Calculations on HfZr2TiO8 in C222 (-2% uniaxial strain along [100]) with GGA-PBEsol yield a cell volume per atom of 13 Å³ per atom.
With GGA-PBE, we obtain for BaSrHf2O6 in P4/mmm (+0.8% biaxial strain in the (001) plane) a cell volume per atom of 15 Å³ per atom.
Calculations on ZB GaAs with GGA-PBEsol yield a cell volume per atom of 23 Å³ per atom. Experiment gives GaAs (F-43m) a volume of 22.59 Å³/atom (diffraction).
Calculations on cubic perovskite CsCaBr3 in Pm-3m with GGA-PBEsol yield a cell volume per atom of 36 Å³ per atom.
Calculations on rhombohedral Ag2TaNbO6 in R3, no. 146 (+2.4% biaxial strain in the (11-20) plane) with GGA-PBEsol yield a cell volume per atom of 12 Å³ per atom.
Calculations on orthorhombic Ga2Al3AsSb4 in Imm2, no. 44 with MACE-MPA-0 (machine-learned potential) yield a cell volume per atom of 29 Å³ per atom.
Calculations on trigonal Ge5Si3 in P3m1, no. 156 with PET-OMat-S (machine-learned potential) yield a cell volume per atom of 22 Å³ per atom.
Calculations on ZrSi3O8 in Fmm2 with PET-MAD-S 1.6+D3(BJ) (machine-learned potential) yield a cell volume per atom of 20 Å³ per atom.
With PBE+U, we obtain for tetragonal GdNi4P2 in P4_2/mnm, no. 136 a cell volume per atom of 13 Å³ per atom.
With MACE-MPA-0 (machine-learned potential), we obtain for orthorhombic Ce4Se3O4 in Amm2, no. 38 a cell volume per atom of 19 Å³ per atom. When it is measured, the volume is 20.32 Å³/atom (293 K, diffraction).
Calculations on rhombohedral Zn2SnSiO6 in R3, no. 146 (+1% biaxial strain in the (11-20) plane) with r2SCAN meta-GGA yield a cell volume per atom of 10 Å³ per atom.
Calculations on rhombohedral InGaAl2O6 in R3, no. 146 with MACE-MPA-0+D3(BJ) (machine-learned potential) yield a cell volume per atom of 10 Å³ per atom.
With GGA-PBE, we obtain for monoclinic Li2AgF3 in C2/m, no. 12 a cell volume per atom of 11 Å³ per atom.
With GGA-PBEsol, we obtain for hexagonal In2MgPb in P6_3/mmc, no. 194 a cell volume per atom of 28 Å³ per atom.
With SevenNet-0 (machine-learned potential), we obtain for monoclinic Fe2Co3PtNi6 in Pm, no. 6 (-2% biaxial strain in the (010) plane) a cell volume per atom of 11 Å³ per atom.
Calculations on Li3SbTe4 in I-42m with GGA-PBE yield a cell volume per atom of 33 Å³ per atom.
With PET-OMat-S (machine-learned potential), we obtain for hexagonal VFeGe in P-62m, no. 189 a cell volume per atom of 13 Å³ per atom.
With WC, we obtain for tetragonal Cu2PbNP in P4/mmm, no. 123 (at 4 GPa) a cell volume per atom of 15 Å³ per atom.
Calculations on trigonal Ga2AlN3 in P3m1, no. 156 (+1.2% biaxial strain in the (10-10) plane) with PET-OMAD-S (machine-learned potential) yield a cell volume per atom of 11 Å³ per atom.
With GGA-PBEsol, we obtain for tetragonal MnFe2Al in I4/mmm, no. 139 (-0.75% biaxial strain in the (100) plane) a cell volume per atom of 11 Å³ per atom.
Calculations on orthorhombic Ti2N2O in Cmc2_1, no. 36 (-2% biaxial strain in the (100) plane) with SevenNet-0+D3(BJ) (machine-learned potential) yield a cell volume per atom of 15 Å³ per atom.
With GGA-PBE, we obtain for rhombohedral PbHgSeTe in R3m, no. 160 (at 2 GPa) a cell volume per atom of 28 Å³ per atom.
With GGA-PBE, we obtain for wurtzite BeS in P6_3mc, no. 186 a cell volume per atom of 15 Å³ per atom.
Calculations on cubic Sr2CuWS6 in Fm-3m, no. 225 with GGA-PBE yield a cell volume per atom of 22 Å³ per atom.